Calculated properties

vdW-DF3-opt1 predicts that Sc6Al2CO in No. 225 has a near-Fermi-level density of states (DOS, window half-width ≈ 0.4 eV) of 0.462 states/eV per atom.
BLYP+D3(BJ) gives the (100) surface of RbNaO in P4/nmm (10.1 Å film) (remark: doubtful: it includes the strain energy of another functional's geometry) a surface energy γ of 1.0 J m-2.
PBE0 predicts that a substitutional Ce impurity at the Ti site in tetragonal SrTiO3 (1 in 8) has a calculated widest band gap in the vicinity of the Fermi level of 4.228 eV and a calculated HOMO-LUMO energy gap ΔE_HL of 4.228 eV. Measurements on undoped SrTiO3 (perovskite, I4/mcm) find a band gap of 3.22 eV (single crystal, 8 K, photoluminescence).
DFT-HSE06 predicts that the (010) surface of Ti4TaRu in C2/m (8.9 Å film) (remark: doubtful: it includes the strain energy of another functional's geometry) has a surface energy γ of 2.3 J m-2.
DFT-r2SCAN predicts that a substitutional Al impurity at the Mg site in MgRhCo2C in No. 47 (1 in 6) has a substitution energy E_sub of -0.7 eV.
DFT-PBEsol predicts that TiVWFeCo8 in Cm has a ΔE_f of -0.2 eV/atom.
DFT-r2SCAN predicts that a (001) slab of YbVO3 in No. 62 (10.3 Å film) has a near-Fermi-level density of states (DOS, window half-width ≈ 0.2 eV) of 0.976 states/eV per atom.
vdW-DF2 predicts that PtAg3 in Pm-3m has a near-Fermi-level density of states (DOS, window half-width ≈ 0.4 eV) of 0.316 states/eV per atom.
DFT-r2SCAN gives a slab cut parallel to the (110) plane of FePd2Zn (about 8 Å thick, with In for the outermost Zn) a calculated bandgap energy of 0.0 eV.
vdW-DF-cx gives a substitutional Hf impurity at the Ti site in TiTa4NbC6 in No. 25 (1 in 4) a near-Fermi-level density of states (DOS, window half-width ≈ 0.4 eV) of 0.319 states/eV per atom.
DFT-HSE06 predicts that the (110) surface of La5SnTe4 in I4/m (14.4 Å film) has a calculated bandgap energy of 0.0 eV.
DFT-r2SCAN gives a neutral Ge vacancy (site 2 of 4) in SnSi5C2Ge4 in No. 156 (36-atom cell, from the pure elements) a defect formation energy of 2.8 eV.
DFT-PBEsol gives a substitutional Rh impurity at the Ti site in geikielite (MgTiO3) in No. 148 (1 in 8) a substitution energy E_sub of 8.0 eV.
r²SCAN+D3(BJ) predicts that a neutral Ti-on-I antisite defect in TiS2I2 in No. 12 (30-atom cell) has a highest spin magnetic moment among all atomic sites of 1.230 μ_B.
DFT-PBEsol predicts that a (010) slab of Ba3NF3 in No. 11 (8.0 Å film) has an IP of 2.2 eV.
DFT-HSE06 gives a substitutional Ge impurity at the Al site in AgAlSe2O8 in No. 12 (1 in 4) a calculated widest band gap in the vicinity of the Fermi level of 2.835 eV and a calculated HOMO-LUMO energy gap ΔE_HL of 0.000 eV.
DFT (LDA) gives a (0001) film of Rh2Co (about 13 Å thick ({111} on the underlying cubic axes), with Ag for the outermost Rh) a WF of 5.2 eV.
DFT-PBEsol gives a neutral Pt vacancy in RhCo2Pt in No. 123 (32-atom cell) a near-Fermi-level density of states (DOS, window half-width ≈ 0.4 eV) of 1.402 states/eV per atom, a spin polarization P close to the Fermi level of -30.59 %, a total spin moment per cell of 36.84 μ_B and a highest spin magnetic moment among all atomic sites of 1.877 μ_B.
DFT-HSE06 predicts that SrPb3Cu2O4F4 in No. 38 (remark: doubtful: it includes the strain energy of another functional's geometry) has a ΔE_f of -1.7 eV/atom.
DFT-PBEsol gives Na2SnI2Cl2 in No. 65 a m_e* of 0.47 mₑ.
DFT-r2SCAN gives a (100) slab of Fe2Pd8Sb in No. 12 (6.7 Å film) a near-Fermi-level density of states (DOS, window half-width ≈ 0.2 eV) of 0.578 states/eV per atom and a highest spin magnetic moment among all atomic sites of 3.598 μ_B.
GW (G₀W₀@PBEsol) gives a (010) slab of Sr2CaP4 in No. 43 (4.3 Å film) a calculated bandgap energy of 2.8 eV.
DFT-r2SCAN predicts that Sc3Si5 in No. 189 has a ΔE_f of -0.6 eV/atom. In experiments on Sc3Si5 (AlB2 type, P6/mmm), the formation enthalpy is -569 kJ/mol, or -0.737 eV/atom (298 K).
DFT-HSE06 predicts that a (100) slab of Mg3Ru in No. 139 (10.2 Å film) has a calculated bandgap energy of 0.0 eV.